Calculated properties

We ran linear response in PBEsol on Hg<sub>3</sub>Tl (space group Pm-3m) and found that its λ<sub>e</sub>-ph is 1.08. When Hf<sub>3</sub>Tc<sub>2</sub>Zn (space group P-3m1) is calculated with linear response in r²SCAN, the λ<sub>e</sub>-ph is 0.25. When YPt<sub>2</sub> (space group Fd-3m) is calculated with linear response in PBEsol, the λ<sub>e</sub>-ph is 0.58. When TiNbCN (space group R3m) is calculated with linear response in PBEsol, the λ<sub>e</sub>-ph is 0.60. When Sc<sub>2</sub>IrIn (space group P4/mmm) is calculated with linear response in PBEsol, the λ<sub>e</sub>-ph is 0.32. When Sc<sub>2</sub>TcAl (space group Fm-3m) is calculated with linear response in PBEsol, the λ<sub>e</sub>-ph is 0.33. When ZrPtAl (space group P-62m) is calculated with linear response in PBEsol, the λ<sub>e</sub>-ph is 0.66. We ran linear response in PBEsol on BaIr<sub>2</sub>C (space group P4/mmm) and found that its λ<sub>e</sub>-ph is 0.49. We ran linear response in r²SCAN on Y<sub>2</sub>P (space group R-3m) and found that its λ<sub>e</sub>-ph is 0.34. When Nb<sub>5</sub>W (space group Cmmm) is calculated with linear response in PBEsol, the λ<sub>e</sub>-ph is 0.90. We ran linear response in PBEsol on NaSrAu<sub>4</sub> (space group F-43m) and found that its λ<sub>e</sub>-ph is 0.33. When Tl<sub>2</sub>PbSe<sub>3</sub> (space group I4/mmm) is calculated with linear response in PBEsol, the λ<sub>e</sub>-ph is 0.90. We ran linear response in PBEsol on LuAu2In (space group Fm-3m) and found that its λ<sub>e</sub>-ph is 0.62. When La10Dy2Al3Sn (space group P4/mmm) is calculated with linear response in r²SCAN, the λ<sub>e</sub>-ph is 1.77. We ran linear response in PBEsol on YCuSn (space group P6<sub>3</sub>mc) and found that its λ<sub>e</sub>-ph is 0.08. We ran linear response in PBEsol on zinc-blende PdH and found that its λ<sub>e</sub>-ph is 0.34. We ran linear response in PBEsol on CaYIr4 (space group F-43m) and found that its λ<sub>e</sub>-ph is 1.27. We ran linear response in PBEsol on Ca<sub>2</sub>Ti<sub>2</sub>P<sub>2</sub>H (space group I4/mmm) and found that its λ<sub>e</sub>-ph is 0.31. In experiments on Ti3Sb (Pm-3n), the electron–phonon coupling constant is 0.74 (polycrystal, by McMillan's formula, inverted McMillan formula from Tc and the Debye temperature). We ran linear response in PBEsol on cubic Ti<sub>3</sub>Sb and found that its λ<sub>e</sub>-ph is 1.52. When HfZrCu (space group Ima2) is calculated with linear response in PBEsol, the λ<sub>e</sub>-ph is 1.51. We ran linear response in PBEsol on La<sub>6</sub>PbBi (space group Fm-3m) and found that its λ<sub>e</sub>-ph is 0.99. When Zr<sub>2</sub>Nb<sub>3</sub>Se (space group P4/nmm) is calculated with linear response in PBEsol, the λ<sub>e</sub>-ph is 1.03. We ran linear response in PBEsol on BaPdSb<sub>2</sub> (space group Cmcm) and found that its λ<sub>e</sub>-ph is 0.36. When HfTaMo (space group Imma) is calculated with linear response in PBEsol, the λ<sub>e</sub>-ph is 0.43.